{"formula": "tetragonal Sn2CS2", "sg": "I4/mmm, tetragonal", "xc": "optB88-vdW", "remark": "doubtful: it includes the strain energy of another functional's geometry", "formation energy per atom [eV atom⁻¹]": 0.49}
{"formula": "hexagonal zinc telluride", "sg": "P63/mmc, hexagonal", "xc": "PET-MAD-S 1.6 (machine-learned potential)", "formation energy per atom [eV atom⁻¹]": -0.36, "expt.": "ZnTe (F-43m): formation enthalpy = -28.1 kcal/mol, or -0.609 eV/atom (298 K)"}
{"formula": "hexagonal ordered NbGe0.5Sn0.5", "sg": "P-6m2, hexagonal", "xc": "GGA-PBEsol", "formation energy per atom [eV atom⁻¹]": 1.04}
{"formula": "trigonal GeSi3C3Sn", "sg": "P3m1, trigonal", "xc": "SevenNet-l3i5 (machine-learned potential)", "formation energy per atom [eV atom⁻¹]": 0.32}
{"formula": "AsAl2BN4", "sg": "Pm", "xc": "GGA-PBE", "formation energy per atom [eV atom⁻¹]": -0.47}
{"formula": "trigonal MgMnSe2", "sg": "P-3m1, trigonal", "xc": "GGA-PBE", "remark": "not the ground state", "formation energy per atom [eV atom⁻¹]": -0.80}
{"formula": "rhombohedral InGa4P3As2", "sg": "R3m, rhombohedral", "xc": "GGA-PBEsol", "formation energy per atom [eV atom⁻¹]": -0.31}
{"formula": "orthorhombic Hg4SeTe2S", "sg": "Aem2, orthorhombic", "xc": "PET-OMAD-S+D3(BJ) (machine-learned potential)", "formation energy per atom [eV atom⁻¹]": -0.10}
{"formula": "AlB2-type calcium disilicide", "xc": "GGA-PBEsol", "formation energy per atom [eV atom⁻¹]": -0.37, "expt.": "CaSi2 (R-3m): formation enthalpy = -151 kJ/mol"}
{"formula": "monoclinic ordered SnSe1.25S0.75", "sg": "Cm, monoclinic", "xc": "GGA-PBEsol", "formation energy per atom [eV atom⁻¹]": -0.37}
{"formula": "orthorhombic TaWN2", "sg": "Pmm2, orthorhombic", "xc": "GGA-PBE", "remark": "doubtful: it includes the strain energy of another functional's geometry", "formation energy per atom [eV atom⁻¹]": -0.61}
{"formula": "hexagonal ScAuGe", "sg": "P63mc, hexagonal", "xc": "GGA-PBEsol", "remark": "doubtful: it includes the strain energy of another functional's geometry", "formation energy per atom [eV atom⁻¹]": -0.80}
{"formula": "rhombohedral YLuAl2O6", "sg": "R3, rhombohedral", "xc": "LAK", "remark": "doubtful: it includes the strain energy of another functional's geometry", "formation energy per atom [eV atom⁻¹]": -3.42}
{"formula": "zinc blende Sn0.5Ge0.5", "xc": "r²SCAN+SOC", "remark": "doubtful: it includes the strain energy of another functional's geometry", "formation energy per atom [eV atom⁻¹]": 0.03}
{"formula": "hexagonal hafnium mononitride", "sg": "P63/mmc, hexagonal", "xc": "DFT-LDA", "formation energy per atom [eV atom⁻¹]": -1.81, "expt.": "HfN (B1, Fm-3m): formation enthalpy = -88.2 kcal/mol (298 K)"}
{"formula": "orthorhombic Nb2WMoSe8", "sg": "Pmm2, orthorhombic", "xc": "PBE+D3(BJ)", "formation energy per atom [eV atom⁻¹]": -0.73}
{"formula": "hexagonal TiSiC2", "sg": "P63mc, hexagonal", "xc": "PET-OMat-S+D3(BJ) (machine-learned potential)", "formation energy per atom [eV atom⁻¹]": -0.07}
{"formula": "monoclinic Al6N5As", "sg": "Cm, monoclinic", "xc": "GGA-PBEsol", "formation energy per atom [eV atom⁻¹]": -1.06}
{"formula": "In2O3", "sg": "C2/m", "xc": "PBE+D3(BJ)", "remark": "doubtful: it includes the strain energy of another functional's geometry", "formation energy per atom [eV atom⁻¹]": -1.57, "expt.": "In2O3 (Ia-3): formation enthalpy = -930.9 kJ/mol (298 K)"}
{"formula": "orthorhombic Cs2SnBr3I3", "sg": "Fmm2, orthorhombic", "xc": "DFT-LDA", "formation energy per atom [eV atom⁻¹]": -1.41}
{"formula": "hexagonal Th5Sn3", "sg": "P63/mcm, hexagonal", "xc": "GGA-PBEsol", "formation energy per atom [eV atom⁻¹]": -0.51, "expt.": "formation enthalpy = -510 kJ/mol (give or take 0.021, by direct synthesis calorimetry)"}
{"formula": "orthorhombic Mg3Cd2Zn3S8", "sg": "Cmm2, orthorhombic", "xc": "PET-OMat-S (machine-learned potential)", "formation energy per atom [eV atom⁻¹]": -0.99}
{"formula": "trigonal NbSn3S2Se6", "sg": "P3m1, trigonal", "xc": "PET-MAD-S 1.6 (machine-learned potential)", "remark": "doubtful: it includes the strain energy of another functional's geometry", "formation energy per atom [eV atom⁻¹]": -0.54}
{"formula": "trigonal InAl2Sb3", "sg": "P3m1, trigonal", "xc": "PET-OMAD-S (machine-learned potential)", "formation energy per atom [eV atom⁻¹]": -0.09}